Calculated properties

Formula  Space group  System  measured  Method  Remark  Result
scandium telluride (Sc3Te4)  Cmmm, orthorhombic  -  -  r2SCAN  -  mean density of states in a window of roughly ±0.4 eV centred on EF 0.415 states/eV per atom
cadmium zinc selenide (Cd5Zn3Se8)  P3m1, trigonal  neutral missing Se atom (v_Se) (site 1 of 8), 48-atom supercell, referenced to the pure elements  -  PBEsol  -  formation enthalpy 2.52 eV
Mg3Zn3S4Se2  Cm  neutral S vacancy (site 2 of 4), 36-atom cell, from the pure elements  -  LDA  doubtful: it includes the strain energy of another functional's geometry  formation enthalpy 4.27 eV
(1 1 0)-oriented m-lanthanum niobate surface  -  film 14.6 angstroms in thickness  -  HSE06  -  E_surf 0.96 J/m²
SrMg6Ge2  P4/mmm  Si substituting for Ge, 1 in 8  -  r2SCAN  -  mean density of states in a window of roughly ±0.4 eV centred on EF 0.307 states/eV per atom
lithium aluminum selenide  Pna2_1, orthorhombic  -  band gap = 3.6 eV (powder, optical band gap)  r2SCAN  -  calculated maximum bandgap in the neighbourhood of the Fermi energy 3.809 eV; calculated energy gap between occupied and unoccupied states 3.809 eV
Y-Ag compound Y4Ag  I4/mmm, tetragonal  -  -  SevenNet-l3i5 (machine-learned potential)  -  volume per atom 29.5 Å³ per atom
Sc2As  P4/nmm  -  -  PBEsol  -  E_f -1.04 eV/atom
(11-20)-oriented AlGa3PSb3 surface  P3m1, trigonal  film 8.4 angstroms in thickness  -  HISS+SOC  -  calculated smallest valence-to-conduction band gap at the same k-point 1.851 eV
ZrBi  P4/nmm  -  -  AM05  -  mean density of states in a window of roughly ±0.4 eV centred on EF 0.592 states/eV per atom
Mg-Pt-Cu compound MgPtCu4  F-43m, cubic  neutral missing Cu atom (v_Cu), 24-atom supercell, referenced to the pure elements  -  PET-OMat-S (machine-learned potential)  -  formation enthalpy 0.67 eV
hafnium gold nitride (HfAuN)  -  (010) film, film thickness ~10 Å, plane indexed on the ordered lattice, Cu replacing the outermost Au atoms  -  PBEsol  -  nearest-neighbor distance averaged over all atoms 2.217 Å; distance between the outermost atomic planes 8.039 Å; dNN between a substituted site and the rest of the film 2.497 Å
Cr-Ir compound CrIr5  Cmmm, orthorhombic  (0 1 0) facet, film 11.4 angstroms in thickness  -  HSE06  -  mean density of states in a window of roughly ±0.2 eV centred on EF 0.636 states/eV per atom; spin polarisation near the Fermi level 22.20 %; largest atomic spin magnetic moment 2.755 μ_B
Co2NiCuAl4  P4/mmm  neutral Co vacancy, 32-atom cell, from the pure elements  -  BEEF-vdW  doubtful: it includes the strain energy of another functional's geometry  formation enthalpy 0.99 eV
rubidium niobium chloride (RbNbCl6)  R-3m, rhombohedral  S dopant on a Cl site (S_Cl), substitution level 1/24  -  DD-r²SCANH  doubtful  calculated maximum bandgap in the neighbourhood of the Fermi energy 2.865 eV
LaAgGa2In  F222  -  -  r2SCAN  -  ρ_calc 7.606 g/cm³; nearest-neighbor distance averaged over all atoms 2.737 Å; average distance d_avg from In to the 4 nearest atoms 2.719 Å
calcium lead tin oxide (Ca2PbSnO6)  -  (010) film, ca. 12 Å thick, in the ordered crystal's own setting  -  rMS-RPBEl  -  E_vac − E_VBM 6.03 eV
magnesium copper selenide (Mg4CuSe5)  Immm, orthorhombic  -  -  LDA  -  mean density of states in a window of roughly ±0.4 eV centred on EF 0.342 states/eV per atom
aluminium niobate  P2, monoclinic  P dopant on an O site (P_O) (site 4 of 6), substitution level 1/24  -  r²SCAN+D3(BJ)-ATM  doubtful: it includes the strain energy of another functional's geometry  substitutional energy 6.28 eV
molybdenum aluminum carbide (Mo3Al2C)  P4_132, cubic  -  -  HSE06  -  mean density of states in a window of roughly ±0.4 eV centred on EF 0.486 states/eV per atom
Cu-Al compound CuAl4  I4/mmm, tetragonal  -  -  r²SCAN+D3(BJ)  -  mean density of states in a window of roughly ±0.4 eV centred on EF 0.320 states/eV per atom
Cs2La2SSe3  P3m1  -  -  PBEsol  -  stiffness matrix element C13 22.14 GPa; stiffness matrix element C33 60.28 GPa; stiffness matrix element C44 18.98 GPa; Hill-averaged Poisson ratio 0.273
wolframite-type nickel molybdate  P2/c, monoclinic  Sb dopant on a Mo site (Sb_Mo), substitution level 1/4  undoped NiMoO4 (P2/c): band gap = 1.7 eV (polycrystal, 295 K, optical reflectance edge)  HSE06  not the ground state  calculated maximum bandgap in the neighbourhood of the Fermi energy 1.285 eV; calculated energy gap between occupied and unoccupied states 0.770 eV; total spin magnetic moment of the cell 7 μ_B; largest atomic spin magnetic moment 1.709 μ_B
niobium vanadium oxide (NbVO5)  P4/nmm, tetragonal  (1 0 0) facet, film 10.2 angstroms in thickness  -  PBEsol+U  -  E_vac − E_VBM 7.21 eV
In5Cl3I2  C2/m  -  -  HSE06  -  separation of the closest pair of atoms 3.004 Å
Cd3Mg3S2Se4  P3m1, trigonal  As dopant on a S site (As_S) (next to 4 Mg), substitution level 1/8  -  PBEsol+D3(BJ)  -  total spin magnetic moment of the cell 1 μ_B; largest atomic spin magnetic moment 0.279 μ_B
Y-Ag-Pd-Bi compound Y3AgPd8Bi4  I4/mmm, tetragonal  -  -  MS0  doubtful: it includes the strain energy of another functional's geometry  E_f -0.53 eV/atom
Ti-Ru-Al compound TiRuAl2  F-43m, cubic  neutral missing Al atom (v_Al) (next to 4 Al and 4 Ti), 32-atom supercell, referenced to the pure elements  -  HSE06  doubtful: it includes the strain energy of another functional's geometry  formation enthalpy 1.68 eV
Pt2Au2Cu3  P-1  (001) surface, 12.3 Å film  -  vdW-DF3-opt1  doubtful: it includes the strain energy of another functional's geometry  E_surf 1.82 J/m²
Pd7SnP2Te2  I4/mmm  Sb substituting for Te, 1 in 4  -  MACE-MPA-0 (machine-learned potential)  -  substitutional energy 0.12 eV
hafnium iron cobalt nitride (Hf6FeCo2N6)  Fmmm, orthorhombic  -  -  HSE06  -  calculated VBM–CBM gap 0.00 eV
magnesium lead sulfide (MgPb3S4)  R-3m, rhombohedral  (11-20) facet, film 8.1 angstroms in thickness  -  LDA  -  CBM depth below vacuum 3.47 eV